DFT results

Formula  Space group  System  Functional  Remark  Formation energy [eV per atom]  experiment
ordered Sb₂S₁.₅Te₁.₅  Cm  sheet, 1-layer slab  revPBE+D3  doubtful: it includes the strain energy of another functional's geometry  -0.1  -
Ti2SiGe  C2/m  -  GGA-PBE  doubtful: it includes the strain energy of another functional's geometry  -0.5  -
CaMg3Cl8  C2/m  -  PET-MAD-S 1.6+D3(BJ) (machine-learned potential)  -  -2.3  -
YSc5N6  P-3m1  -  DFT-LDA  doubtful: it includes the strain energy of another functional's geometry  -2.3  -
BaCaTiNbO₆  P4mm  -  GGA-PBE  -  -3.0  -
TiCrCN  R3m  -  GGA-PBEsol  not the ground state  -0.8  -
cotunnite-type strontium dihydride  -  -  rSCAN  doubtful: it includes the strain energy of another functional's geometry  -0.7  formation enthalpy = -176 kJ/mol (298 K, calorimetry)
titanium orthosilicate  C2  -  DFT-LDA  doubtful: it includes the strain energy of another functional's geometry  -3.1  -
TiSiC₂  P3m1  -  DFT-LDA  doubtful: it includes the strain energy of another functional's geometry  -0.1  -
BaSrHgBi₂  Ima2  -  GGA-PBE  doubtful: it includes the strain energy of another functional's geometry  -0.7  -
YRe₂GeC  Cmcm  -  r2SCAN+rVV10  doubtful: it includes the strain energy of another functional's geometry  -0.4  -
YLuCl₆  C2  sheet, 1-layer slab  vdW-DF-cx  doubtful: it includes the strain energy of another functional's geometry  -2.5  -
YScIn₂N₄  Cm  -  r²SCAN  doubtful: it includes the strain energy of another functional's geometry  -1.0  -
AlB₃Sb₂As₂  Pm  -  GGA-PBEsol  -  0.3  -
AuAsO4  C2/c  -  MACE-MPA-0+D3(BJ) (machine-learned potential)  -  -0.9  -
CuNi₃Sn₂  Immm  -  MACE-MPA-0 (machine-learned potential)  -  -0.1  -
Cs₃Mg₃BrCl₈  Cm  -  PBEsol+D3(BJ)  -  -2.3  -
ordered Cd₀.₅Mg₀.₅Se₀.₃₇₅Te₀.₆₂₅  Pm  -  GGA-PBEsol  -  -0.7  -
C40 TaSi2  P6222  -  DFT-LDA  -  -0.6  formation enthalpy = -28 kcal/mol (298 K)
YPb₂TaO₆  Amm2  -  r²SCAN  doubtful: it includes the strain energy of another functional's geometry  -2.5  -
ordered Sc₀.₆In₀.₄N  C2/m  -  GGA-PBE  doubtful: it includes the strain energy of another functional's geometry  -1.0  -
Ti8C5  R-3m  -  revTPSS  doubtful: it includes the strain energy of another functional's geometry  -0.9  -
In₃Al₂GaN₆  C2/m  -  r²SCAN  -  -0.3  -
WZrMo₂Se₈  Pmm2  -  rev-vdW-DF2  -  -0.7  -
InAlO₃  C2/m  -  r²SCAN  doubtful: it includes the strain energy of another functional's geometry  -2.6  -
zinc-blende GaSb  F-43m  -  PET-MAD-S 1.6 (machine-learned potential)  -  -0.2  formation enthalpy = -41.9 kJ/mol, or -0.217 eV per atom
SnAsSe₃  R3̄  -  PET-MAD-S 1.6 (machine-learned potential)  doubtful: it includes the strain energy of another functional's geometry  -0.1  -
ordered RuP₀.₅Sb₀.₅  Pmn2₁  -  PET-OMAD-S (machine-learned potential)  -  -0.3  -
indium orthovanadate  I4₁/a  -  r2SCAN+rVV10  doubtful: it includes the strain energy of another functional's geometry  -2.3  -
PdPtSe₂S₂  P1̄  -  GGA-PBE  doubtful: it includes the strain energy of another functional's geometry  -0.3  -
In3Al3Ga2As8  Pm  -  PET-OMAD-S (machine-learned potential)  -  -0.3  -
CuPt₃Al₁₂  Im3̄m  -  GGA-PBE  -  -0.4  -